DFT results

PBE run on ordered Ge0.75Si0.25O2 (C2), (010) plane strained biaxially by -1.6% finished: lowest optical phonon frequency at Γ (imaginary shown as negative) = 64.06 cm^-1, orientationally averaged electronic relative permittivity εr,∞ = 2.747, orientationally averaged refractive index in the long-wavelength limit = 1.657
optB88-vdW run on InAgO (Pma2) finished: formation energy from the elements = -0.50 eV/atom
PET-OMAD-S (machine-learned potential) run on NbTe4 (P4/mcc) finished: average volume per atom = 28.7 Å³/atom [experimental value: volume 28.88 Å³/atom (diffraction)]
PBEsol run on Heusler TiFe2Sn, (001) plane strained biaxially by -1.6% (remark: without LO-TO splitting) finished: maximum zone-center phonon frequency (no LO-TO splitting) = 287 cm^-1
PBEsol run on Cu6AlSn (Pmm2) finished: lattice constant a = 4.239 Å, lattice constant b = 5.317 Å, c lattice constant = 4.589 Å, density ρ = 8.461 g/cm3, nearest-neighbor distance averaged over all atoms = 2.559 Å
PBEsol run on HfZrGe2O8 (Pmmm), (001) plane strained biaxially by +2% finished: electron effective mass m* = 0.22 m₀
r2SCAN run on TiCo2Ni (P4/mmm) (remark: doubtful) finished: net magnetic moment μ = 0.45 μB/atom
PBEsol run on CrI3, isolated sheet, biaxial in-plane strain ε = +1.5% finished: ionization potential = 5.72 eV
MACE-MPA-0 (machine-learned potential) run on Mn4CoP (P4/mcc) finished: VRH shear modulus G = 61.70 GPa, Hill-averaged Young's modulus = 165.0 GPa, C11 = 244.8 GPa, C12 = 159.8 GPa, C13 = 107.4 GPa, C33 = 280.8 GPa
LDA run on Cs2MoHgF6 (Fm-3m) finished: max. atomic spin moment ms = 1.850 μ_B
r2SCAN run on ThPt2Ge2 (I4/mmm) finished: average volume per atom = 19.2 Å³/atom
PBEsol run on HfSiC2 (P6_3mc) finished: lattice constant a = 3.280 Å, c lattice constant = 11.11 Å, density ρ = 7.396 g/cm3, nearest-neighbor distance averaged over all atoms = 1.963 Å
PBEsol run on lepidocrocite (HFeO2) (Cmcm) (remark: not the ground state; doubtful: the run may have ended in a false, metastable or unconverged electronic or spin state) finished: net magnetic moment μ = 0.94 μB/atom
rev-vdW-DF2 run on InB5N3P3 (P-6m2) (remark: doubtful) finished: average DOS within approximately ±0.4 eV of the Fermi level = 0.069 states/eV per atom
PBE run on cubic SrTiO3 (Pm-3m), +1% biaxial strain in the (001) plane (remark: doubtful) finished: directional harmonic mean hole mass ⟨1/mh*⟩⁻¹ = 1.204 m₀
PBEsol run on Pb3S2Se (Immm), uniaxially strained by -0.75% along [100] (remark: without LO-TO splitting) finished: maximum zone-center phonon frequency (no LO-TO splitting) = 205 cm^-1